| formula | symmetry | system | theory | result | experiment |
|---|---|---|---|---|---|
| cubic ordered Al0.25In0.75N | Pm-3m | - | PBE | crystal density 7.343 g/cm3; mean nearest-neighbour (NN) spacing 2.295 angstrom; lattice parameter a 4.589 angstrom; average nearest-neighbor distance at the 6-coordinate Al site 2.295 angstrom | - |
| tetragonal Ni3Co4Mo | P-4m2 | - | PBE | crystal density 9.321 g/cm3; mean nearest-neighbour (NN) spacing 2.496 angstrom; lattice parameter a 3.572 angstrom; unit cell dimension c 7.089 angstrom; average nearest-neighbor distance at the 12-coordinate Mo site 2.540 angstrom | - |
| rhombohedral Zr2CN | R-3m | - | r²SCAN | crystal density 6.874 g/cm3; mean nearest-neighbour (NN) spacing 2.322 angstrom | - |
| B2NAs | Imm2 | - | rVV10 | crystal density 3.292 g/cm3; mean nearest-neighbour (NN) spacing 1.622 angstrom; lattice parameter a 2.855 angstrom; cell length b 27.54 angstrom; unit cell dimension c 5.675 angstrom; average nearest-neighbor distance at the 3-coordinate As site 1.923 angstrom | - |
| orthorhombic CuMgO2 | Amm2 | - | PBEsol | crystal density 4.642 g/cm3; mean nearest-neighbour (NN) spacing 1.977 angstrom; lattice parameter a 4.045 angstrom; cell length b 3.697 angstrom; unit cell dimension c 5.734 angstrom; average nearest-neighbor distance at the 4-coordinate Cu site 1.976 angstrom | - |
| cubic CsRb3Cl3I | Pm-3m | [110] axis strained uniaxially by -1% | PBE | crystal density 2.974 g/cm3; mean nearest-neighbour (NN) spacing 3.513 angstrom; minimum distance from Cl to its nearest neighbors 3.513 angstrom; largest Cl–ligand distance in the first coordination shell 3.522 angstrom; average transverse strain 0.317 % | - |
| tetragonal NbHfPb2O6 | P4/mmm | - | PBEsol | crystal density 9.600 g/cm3; mean nearest-neighbour (NN) spacing 2.189 angstrom; lattice parameter a 5.761 angstrom; unit cell dimension c 4.075 angstrom; average nearest-neighbor distance at the 6-coordinate Nb site 2.015 angstrom | - |
| tetragonal K2HCl | P4/mbm | - | PBE | crystal density 1.838 g/cm3; mean nearest-neighbour (NN) spacing 2.898 angstrom; lattice parameter a 7.465 angstrom; unit cell dimension c 3.718 angstrom; average nearest-neighbor distance at the 2-coordinate K site 2.770 angstrom | - |
| cubic Bi4Pt4GdLa3 | P-43m | [001] axis strained uniaxially by +1.5% | PBE | crystal density 10.86 g/cm3; mean nearest-neighbour (NN) spacing 2.986 angstrom; minimum distance from Gd to its nearest neighbors 2.941 angstrom; largest Gd–ligand distance in the first coordination shell 2.941 angstrom; average transverse strain -0.408 % | - |
| rock-salt InSb | Fm-3m | +1.5% isotropic strain within the (001) plane | r²SCAN | crystal density 6.808 g/cm3; mean nearest-neighbour (NN) spacing 3.023 angstrom; minimum distance from In to its nearest neighbors 3.023 angstrom; largest In–ligand distance in the first coordination shell 3.089 angstrom; strain component in the direction normal to (001) -0.697 % | unstrained InSb (cubic, F-43m): density = 5.78 g/cm³ |
| LiCu3In2 | P-6m2 | - | PBE | crystal density 6.274 g/cm3; mean nearest-neighbour (NN) spacing 2.544 angstrom; lattice parameter a 4.265 angstrom; unit cell dimension c 14.35 angstrom | - |
| GaAl2N3 | I-4m2 | - | PBEsol | crystal density 4.258 g/cm3; mean nearest-neighbour (NN) spacing 1.903 angstrom; lattice parameter a 3.128 angstrom; unit cell dimension c 13.21 angstrom; average nearest-neighbor distance at the 4-coordinate N site 1.913 angstrom | - |
| MoWS2Se2 | P-6m2 | - | PBE+D3(BJ) | crystal density 7.493 g/cm3; mean nearest-neighbour (NN) spacing 2.467 angstrom; lattice parameter a 3.211 angstrom; unit cell dimension c 12.46 angstrom; average nearest-neighbor distance at the 6-coordinate W site 2.420 angstrom | - |
| rhombohedral Mo2Sr3O9 | R-3c | - | LDA | crystal density 5.701 g/cm3; mean nearest-neighbour (NN) spacing 2.029 angstrom; lattice parameter a 9.570 angstrom; unit cell dimension c 13.19 angstrom; average nearest-neighbor distance at the 3-coordinate Mo site 1.791 angstrom | - |
| hexagonal Mo2YKO6 | P-6m2 | - | PBE | crystal density 5.123 g/cm3; mean nearest-neighbour (NN) spacing 2.172 angstrom; lattice parameter a 5.500 angstrom; unit cell dimension c 5.146 angstrom; average nearest-neighbor distance at the 6-coordinate Mo site 2.030 angstrom | - |
| orthorhombic CrMoO6 | Amm2 | - | rev-vdW-DF2 | crystal density 3.611 g/cm3; mean nearest-neighbour (NN) spacing 1.693 angstrom; lattice parameter a 6.914 angstrom; cell length b 5.714 angstrom; unit cell dimension c 5.680 angstrom; average nearest-neighbor distance at the 6-coordinate Mo site 1.980 angstrom | - |
| monoclinic HfSi4C5 | Cm | - | PBE | crystal density 5.065 g/cm3; mean nearest-neighbour (NN) spacing 1.917 angstrom; lattice parameter a 10.59 angstrom; cell length b 3.174 angstrom; unit cell dimension c 7.882 angstrom; angle between the a and c axes of the conventional cell 119.7 ° | - |
| trigonal Ga2InSbAs2 | P3m1 | - | LDA | crystal density 5.634 g/cm3; mean nearest-neighbour (NN) spacing 2.509 angstrom; lattice parameter a 4.179 angstrom; unit cell dimension c 10.25 angstrom; average nearest-neighbor distance at the 4-coordinate Sb site 2.595 angstrom | - |
| chalcopyrite InLiSe2 | - | - | PBEsol | crystal density 4.479 g/cm3; mean nearest-neighbour (NN) spacing 2.551 angstrom; lattice parameter a 5.964 angstrom; average nearest-neighbor distance at the 4-coordinate Li site 2.538 angstrom | a = 5.807, c = 11.81 Å (powder); InLiSe2 (orthorhombic, Pna21): density = 4.47 g/cm³ |
| Mg7CuO8 | P2/m | - | PBE | crystal density 3.901 g/cm3; mean nearest-neighbour (NN) spacing 2.082 angstrom; lattice parameter a 5.178 angstrom; cell length b 3.026 angstrom; unit cell dimension c 10.02 angstrom; angle between the a and c axes of the conventional cell 101.1 ° | - |
| orthorhombic CuGdLaO4 | Cmcm | - | PBEsol | crystal density 7.560 g/cm3; mean nearest-neighbour (NN) spacing 2.139 angstrom; lattice parameter a 5.535 angstrom; cell length b 12.18 angstrom; unit cell dimension c 5.523 angstrom | - |
| tetragonal WSnO5 | I4mm | - | PBE | crystal density 4.771 g/cm3; mean nearest-neighbour (NN) spacing 1.867 angstrom; lattice parameter a 5.331 angstrom; unit cell dimension c 9.370 angstrom; average nearest-neighbor distance at the 5-coordinate Sn site 2.005 angstrom | - |
| ScNbP2I2 | Pm | - | PBE+D3(BJ) | crystal density 4.689 g/cm3; mean nearest-neighbour (NN) spacing 2.583 angstrom; lattice parameter a 6.327 angstrom; cell length b 3.783 angstrom; unit cell dimension c 6.726 angstrom; angle between the a and c axes of the conventional cell 93.94 ° | - |
| orthorhombic Nb2TaP3 | Cmmm | - | PBEsol | crystal density 8.014 g/cm3; mean nearest-neighbour (NN) spacing 2.434 angstrom; lattice parameter a 4.786 angstrom; cell length b 16.63 angstrom; unit cell dimension c 4.786 angstrom | - |
| trigonal B3NPAs | P3m1 | - | PBE | crystal density 3.972 g/cm3; mean nearest-neighbour (NN) spacing 1.801 angstrom; lattice parameter a 3.114 angstrom; unit cell dimension c 7.584 angstrom; average distance from the B site to its first coordination shell 1.882 angstrom | - |
| SnReS2Se2 | P-6m2 | - | PBE+D3(BJ) | crystal density 6.975 g/cm3; mean nearest-neighbour (NN) spacing 2.568 angstrom; lattice parameter a 3.453 angstrom; unit cell dimension c 12.15 angstrom; average nearest-neighbor distance at the 6-coordinate Sn site 2.702 angstrom | - |
| rock-salt ZnO | - | - | PBEsol | crystal density 6.922 g/cm3; mean nearest-neighbour (NN) spacing 2.137 angstrom; lattice parameter a 4.274 angstrom; average nearest-neighbor distance at the 6-coordinate Zn site 2.137 angstrom | density = 6.91 g/cm³ (rock salt), a = 4.275 Å (rocksalt, high-pressure phase, X-ray diffraction) |
| TaNbP2 | P-6m2 | - | PBE | crystal density 8.590 g/cm3; mean nearest-neighbour (NN) spacing 2.514 angstrom; lattice parameter a 3.503 angstrom; unit cell dimension c 12.21 angstrom; average nearest-neighbor distance at the 6-coordinate P site 2.535 angstrom | - |
| orthorhombic HfGe2TaO8 | C222 | - | PBE | crystal density 6.761 g/cm3; mean nearest-neighbour (NN) spacing 1.987 angstrom; lattice parameter a 5.510 angstrom; cell length b 10.24 angstrom; unit cell dimension c 5.509 angstrom; average nearest-neighbor distance at the 6-coordinate Ta site 2.002 angstrom | - |
| R-Nb2O5 | C2/m | - | PBEsol | crystal density 4.548 g/cm3; mean nearest-neighbour (NN) spacing 1.861 angstrom; lattice parameter a 12.87 angstrom; cell length b 3.818 angstrom; unit cell dimension c 3.949 angstrom; angle between the a and c axes of the conventional cell 90.65 ° | Nb2O5 (phase not stated): density = 4.6 g/cm³ (given as specific gravity) |
| rhombohedral CuNaCl2 | R-3m | - | r²SCAN | crystal density 3.476 g/cm3; mean nearest-neighbour (NN) spacing 2.618 angstrom; lattice parameter a 3.776 angstrom; unit cell dimension c 18.27 angstrom; average nearest-neighbor distance at the 6-coordinate Cl site 2.662 angstrom | - |
| rhombohedral Bi2NaKO6 | R3 | - | PBE | crystal density 5.754 g/cm3; mean nearest-neighbour (NN) spacing 2.215 angstrom; lattice parameter a 5.737 angstrom; unit cell dimension c 17.50 angstrom | - |